Calculated properties

In1 S1 (space group C2/m, No. 12) by SCAN (remark: doubtful: it includes the strain energy of another functional's geometry) -> formation energy -0.67 eV atom⁻¹ [experiment: In1 S1 (Pnnm): formation enthalpy -33.6 kcal/mol (298 K, combustion calorimetry)]
CaCl2-type CaBr2 (space group Pnnm) by r2SCAN (remark: doubtful: it includes the strain energy of another functional's geometry) -> formation energy -2.42 eV atom⁻¹ [experiment: formation enthalpy -682.8 kJ/mol]
C1 Hf1 N1 Nb1 (space group P-6m2, No. 187) by PBEsol -> formation energy -0.99 eV atom⁻¹
GaAl4Sb5 (space group Imm2) by LDA -> formation energy -0.13 eV atom⁻¹
ordered Hf0.5Zr0.5TaSi2 (space group Pmm2, No. 25) by rev-vdW-DF2 (remark: doubtful: it includes the strain energy of another functional's geometry) -> formation energy -0.32 eV atom⁻¹
Cu1 O1 (space group P42/mmc, No. 131) by revPBE (remark: doubtful: it includes the strain energy of another functional's geometry) -> formation energy -0.39 eV atom⁻¹ [experiment: Cu1 O1 (C2/c): formation enthalpy -37.1 kcal/mol (298 K)]
Cu4 Rb1 Te3 (space group P4/mmm, No. 123) by PET-MAD-S 1.6 (machine-learned potential) -> formation energy -0.31 eV atom⁻¹
alpha-BiI (space group C2/m), started as C2/m (form 2) by PBE+D3(BJ) -> formation energy -0.50 eV atom⁻¹
Gd1 Ni4 Sb4 Y3 (space group P-43m, No. 215) by MACE-MPA-0 (machine-learned potential) -> formation energy -0.90 eV atom⁻¹
B2 Gd1 Mn1 Tm1 (space group Pnma, No. 62) by PBE+U -> formation energy -0.06 eV atom⁻¹
Cd1 Cu2 (space group I4/mmm, No. 139) by PET-OMat-S (machine-learned potential) -> formation energy 0.06 eV atom⁻¹ [experiment: Cd1 Cu2 (MgZn2 type (C14), P63/mmc): formation enthalpy -6.4 kJ/mol, or -0.022 eV/atom (298 K)]
Na2V2O3F2 (space group C2/m) by PBE+U -> formation energy -2.47 eV atom⁻¹
willemite-II Si3N4 by vdW-DF-cx -> formation energy -1.27 eV atom⁻¹ [experiment: Si3N4 (β, P63): formation enthalpy -827.8 kJ/mol]
C3 Ge1 Pb4 (space group R3m, No. 160) by LDA -> formation energy 1.25 eV atom⁻¹
LaBiAl2O6 (space group R3) by LDA -> formation energy -2.97 eV atom⁻¹
Al1 Ga2 N3 (space group P3m1, No. 156), ordered P3m1 structure with 33% unlike-atom pairs by PBE (remark: doubtful: it includes the strain energy of another functional's geometry) -> formation energy -0.76 eV atom⁻¹
Co1 Pt1 Si2 (space group P4mm, No. 99) by PET-OMat-S (machine-learned potential) -> formation energy -0.49 eV atom⁻¹
O3 Pb1 Sn1 (space group Cmcm, No. 63) by MACE-MPA-0+D3(BJ) (machine-learned potential) -> formation energy -1.64 eV atom⁻¹
SnSi5 (space group I-4m2) by WC -> formation energy 0.09 eV atom⁻¹
Bi4 Cd1 Te7 (space group P-3m1, No. 164) by rev-vdW-DF2 -> formation energy -0.24 eV atom⁻¹
O6 Si2 Ti1 (space group C2, No. 5) by PBE -> formation energy -2.88 eV atom⁻¹
Co1 Cs2 O4 Si1 (space group Cmc21, No. 36), FM state by PBEsol -> formation energy -1.95 eV atom⁻¹
Ti3VC4 (space group Pm-3m) by SevenNet-0 (machine-learned potential) -> formation energy -0.79 eV atom⁻¹
ZrTa2Nb2N5 (space group R-3m) by vdW-DF-cx -> formation energy -1.52 eV atom⁻¹
SnPF (space group P3m1) by PBE+D3(BJ) -> formation energy -0.69 eV atom⁻¹
α-Li3Sb by PET-OMAD-S (machine-learned potential) -> formation energy -0.65 eV atom⁻¹
Al1 Ga1 In1 N3 (space group Cm, No. 8) by PET-MAD-S 1.6 (machine-learned potential) -> formation energy -0.78 eV atom⁻¹
TiSiCSn (space group P3m1) by PBEsol (remark: doubtful: it includes the strain energy of another functional's geometry) -> formation energy 0.57 eV atom⁻¹
MnP-type NiSi by PBEsol -> formation energy -0.59 eV atom⁻¹ [experiment: formation enthalpy -86.3 kJ/mol]
NbMo (space group Pm-3m) by PBE -> formation energy -0.13 eV atom⁻¹
RbLaPb2O6 (space group P4/mmm) by PBEsol -> formation energy -1.61 eV atom⁻¹
Mg2 O3 Zn1 (space group P3m1, No. 156), ordered P3m1 structure with 33% unlike-atom pairs by PBE (remark: doubtful: it includes the strain energy of another functional's geometry) -> formation energy -2.09 eV atom⁻¹